PBEsol run on Pt9TiHf2 (space group P-3m1, #164), -2.25% biaxial (0001) strain at constant perpendicular cell length finished: computed VBM–CBM gap = 0.00 eV
PBEsol+DMFT run on PdTaSi (space group P-62m, #189) finished: long-time d-shell moment in the paramagnet (maximum over sites) = 0.026 Bohr magnetons, max. d-shell μ_inst = 0.808 Bohr magnetons, quasiparticle mass renormalization = 1.009
SevenNet-0 (machine-learned potential) run on Ti3TaNb2W3Al3 (space group Imm2) finished: bulk modulus B = 155 GPa
HSE06 run on CdPt5Sb (space group P4/mmm) finished: bulk modulus B = 193 GPa
LDA run on PbNiPtCd (space group F-43m, #216) finished: volume per atom = 16.6 Å^3/atom
optB88-vdW run on BiSnInAu2Sb (space group P-4m2, #115) finished: computed VBM–CBM gap = 0.00 eV
r2SCAN run on ordered GaSb0.25As0.75 (space group Cm, #8) finished: volume per atom = 24.2 Å^3/atom
PBEsol run on Ga3AlP4 (space group R3m), -2.4% uniaxial strain along [0001] finished: volume per atom = 19.9 Å^3/atom
LDA run on ReB2-type RuB2 (space group P6_3/mmc, #194), uniaxially strained by +1% along [0001] finished: mean density of states in a window of roughly ±0.2 eV centred on EF = 0.353 states/eV per atom, strain energy Es = 2.087 meV per atom, longitudinal stress in uniaxial tension (+) or compression (−) = 7.795 GPa
r2SCAN run on HfLa2BaO6 (space group R3, #146) finished: volume per atom = 16.9 Å^3/atom
rVV10 run on Pt2ZrSe6 (space group P-3m1, #164) finished: bulk modulus B = 45 GPa
PBEsol run on CdLaMg4 (space group P4/mmm, #123) finished: volume per atom = 24.0 Å^3/atom
PET-OMat-S+D3(BJ) (machine-learned potential) run on 2H-WSe2, pressure: 1.5 GPa finished: volume per atom = 19.5 Å^3/atom [observed: WSe2 (P63/mmc) at ambient pressure: volume 20.26 Å³/atom (diffraction)]
PBEsol+D3(BJ) run on Al2TeSe4 (space group I4/m), -3% uniaxial strain along [110] finished: strain energy Es = 4.097 meV per atom, longitudinal stress in uniaxial tension (+) or compression (−) = -1.889 GPa
AM05+SOC run on MgHfIr2 (space group Fm-3m) finished: mean density of states in a window of roughly ±0.2 eV centred on EF = 0.086 states/eV per atom
PBEsol run on MgInF6 (space group Fm-3m) finished: Hill-averaged Poisson ratio = 0.354